Simulation summary

We ran r2SCAN+rVV10 on Br₆Cs₂Pd (I4/mmm) and found that its volume per atom is 32 Å³ per atom.
When Bi₃F₂HO₄ (Cm) (no spin) is calculated with DFT (r2SCAN), the volume per atom is 15 Å³ per atom.
When LaNb₃O₆ (Immm) is calculated with r2SCAN+D4, the volume per atom is 13 Å³ per atom.
When LiV2O5 (Pm) is calculated with DFT (r2SCAN), the volume per atom is 11 Å³ per atom. Measurements on LiV2O5 (Cmcm) find a volume of 12.53 Å³/atom (diffraction).
We ran DFT (r2SCAN) on BRh₃ (Pnma) and found that its volume per atom is 12 Å³ per atom.
When hexagonal Pt₂Si is calculated with DFT (r2SCAN), the volume per atom is 15 Å³ per atom. When Pt2Si (I4/mmm) is measured, the volume is 15.49 Å³/atom (diffraction).
When Rb3CuC4 (I4/mmm) is calculated with hybrid DFT (HSE06), the volume per atom is 30 Å³ per atom.
We ran DFT (PBE) on CeCoSi₂ (Cmcm) and found that its volume per atom is 17 Å³ per atom.
When trigonal Na₄O₁₂Ti₅ is calculated with DFT (r2SCAN), the volume per atom is 11 Å³ per atom. Experimentally, Na4O12Ti5 (P3) has a volume of 11.15 Å³/atom (295 K, diffraction).
We ran DFT (r2SCAN) on GeSb₃Zr₅ (Cmcm) and found that its volume per atom is 22 Å³ per atom.
When As₂CdMg₂ (Cm) is calculated with r2SCAN+rVV10, the volume per atom is 22 Å³ per atom.
When As₄BIrSi₃ (P1) is calculated with DFT (LDA), the volume per atom is 17 Å³ per atom.